Simulation summary

1. Mo3ReS8 (space group P-6m2), -1% uniaxial strain along [11-20]: GFN1-xTB (tight binding) volume per atom 17.7 A^3/atom
2. rhombohedral Ga3Al2Sb3Bi2 (space group #160), biaxially strained by -1% in the (0001) plane: GGA-PBEsol volume per atom 29.5 A^3/atom
3. orthorhombic Ta2W3Nb (space group #35): GGA-PBEsol volume per atom 16.5 A^3/atom
4. wurtz-stannite copper zinc silicon sulfide, biaxially strained by -1.2% in the (001) plane: GGA-PBEsol volume per atom 17.4 A^3/atom; vs experiment: unstrained Cu2ZnSiS4 (Pmn21): volume 18.26 Å³/atom (296 K, diffraction)
5. cubic Cs2PbCuBr6 (space group #225): r²SCAN volume per atom 33.6 A^3/atom
6. CoNi3Si8 (space group Cmmm), +2% biaxial strain in the (001) plane: GGA-PBE volume per atom 13.5 A^3/atom
7. cubic Ni2ZnSi (space group #225): GGA-PBEsol volume per atom 11.1 A^3/atom
8. Y2ScAlO6 (space group P-6m2), +1% biaxial strain in the (0001) plane: r²SCAN volume per atom 12.8 A^3/atom
9. GeZn2PSb (space group P4mm): GGA-PBE volume per atom 22.5 A^3/atom
10. CrVO4 (space group Cmmm), -3% uniaxial strain along [001]: GGA-PBE volume per atom 9.7 A^3/atom; vs experiment: unstrained CrVO4 (Cmcm): volume 11.38 Å³/atom (diffraction)
11. rhombohedral Co3InO6 (space group #146): GGA-PBEsol volume per atom 9.3 A^3/atom
12. orthorhombic TaV2W3 (space group #65), +1.5% axial strain in the [100] direction: DFT-LDA volume per atom 14.9 A^3/atom
13. tetragonal LiCdH2 (space group #123), at 10 GPa: SevenNet-l3i5 (machine-learned potential) volume per atom 9.8 A^3/atom
14. MgZnSnSe4 (space group Ama2): PET-OMAD-S+D3(BJ) (machine-learned potential) volume per atom 24.9 A^3/atom
15. tetragonal ordered Hf0.25Zr0.25Ti0.5O2 (space group #115): SevenNet-l3i5 (machine-learned potential) volume per atom 10.8 A^3/atom
16. trigonal HfSi3C4 (space group #156), at 1.5 GPa: GGA-PBE volume per atom 11.8 A^3/atom